compound	symmetry	lab value	theory	V/N [Å^3/atom]
LuZr4TiGe4	P4/m	-	SevenNet-l3i5 (machine-learned potential)	20
TiS2	P63/mmc	TiS2 (C2/m): volume = 39.12 Å³/atom (diffraction)	rev-vdW-DF2	19
tetragonal MgHfZn	P4/nmm	-	r²SCAN	19
B2 ZnO	-	ZnO (P63mc): volume = 11.90 Å³/atom (293 K, diffraction)	rSCAN	9
orthorhombic ordered GaP0.2As0.8	Imm2	-	PET-OMat-S (machine-learned potential)	23
triclinic C18H16Cl2N4Pd	P-1	volume = 10.46 Å³/atom (100 K, diffraction)	r2SCAN+D3(BJ)	10
LuCoAl4	Cmcm	-	PET-OMat-S (machine-learned potential)	17
Ni2W2Si3Ge	P4mm	-	r²SCAN	13